We ran DFT (r2SCAN) on orthorhombic Ta1 W2 in Cmme and found that its V/N is 17 Å³/atom.
When TiAuNiAl in F-43m is calculated with DFT (PBEsol), the V/N is 14 Å³/atom.
We ran vdW-DF3-opt2 on tetragonal Al1 B2 In1 N4 in I-4 and found that its V/N is 9 Å³/atom.
We ran TM on cubic Ag1 Pb1 Sc1 in F-43m and found that its V/N is 23 Å³/atom.
We ran DFT (r2SCAN) on tetragonal zirconium germanate in I4_1md and found that its V/N is 11 Å³/atom. Experimentally, ZrGeO4 (I41/a) has a volume of 10.41 Å³/atom (diffraction).
We ran r2SCAN+D3(BJ) on orthorhombic Cl4 S1 Sc4 Se3 in Fmm2 (-1% biaxial strain parallel to (001)) and found that its V/N is 24 Å³/atom.
We ran rVV10 on trigonal F2 O6 P2 Te1 in P-3 (+1% biaxial strain parallel to (0001)) and found that its V/N is 15 Å³/atom.
We ran DFT (PBEsol) on hexagonal niobium monosulfide in P-6m2 and found that its V/N is 15 Å³/atom. Experimentally, it has a volume of 15.55 Å³/atom (diffraction).
We ran MACE-MPA-0 (machine-learned potential) on tetragonal Co8 Lu1 Yb3 in P-4m2 and found that its V/N is 15 Å³/atom.
When hexagonal Bi1 Br2 H1 in P6_3/mmc is calculated with r2SCAN+rVV10, the V/N is 24 Å³/atom.
When Ti2Ru3PtAl2 in I-4m2 is calculated with vdW-DF3-opt1, the V/N is 14 Å³/atom.
When orthorhombic Al1 Hg3 La3 Mg2 Y3 in Imm2 is calculated with HSEsol, the V/N is 27 Å³/atom.
When SnTe in R3m is calculated with DFT-LDA, the V/N is 30 Å³/atom. Experimentally, SnTe (Fm-3m) has a volume of 31.45 Å³/atom (diffraction).
When monoclinic Cd6 S4 Se1 Te1 in Cm is calculated with DFT (PBEsol), the V/N is 27 Å³/atom.
When fluorite-type silica in Fm-3m is calculated with non-SCC DFTB (tight binding), the V/N is 7 Å³/atom. Experimentally, SiO2 (P3221) has a volume of 12.55 Å³/atom (diffraction).
We ran DFT (r2SCAN) on monoclinic Br3 Cl1 K1 Pd1 Rb1 in Pm and found that its V/N is 34 Å³/atom.
We ran DFT (r2SCAN) on monoclinic Mg1 Sn2 in C2/m and found that its V/N is 25 Å³/atom.
When orthorhombic Al1 Cl2 In1 O2 in Pmm2 is calculated with vdW-DF3-opt1, the V/N is 17 Å³/atom.
When monoclinic S3 Se1 Sn2 in C2/m is calculated with HSE06+D3(BJ), the V/N is 23 Å³/atom.
When tetragonal Cd1 S1 Se1 Zn1 in P-4m2 is calculated with N12, the V/N is 24 Å³/atom.
When tetragonal Mg3 Y2 Zr1 in P4/mmm is calculated with PET-OMAD-S (machine-learned potential), the V/N is 25 Å³/atom.
When tetragonal potassium azide in I4/mcm is calculated with DFT (PBEsol), the V/N is 16 Å³/atom. In the lab, it shows a volume of 16.62 Å³/atom (diffraction).
We ran DFT (r2SCAN) on orthorhombic rubidium hydrosulfide in Cmcm and found that its V/N is 26 Å³/atom.
When tetragonal As1 Ca2 Li1 O1 in P4/mmm is calculated with DFT (PBEsol), the V/N is 18 Å³/atom.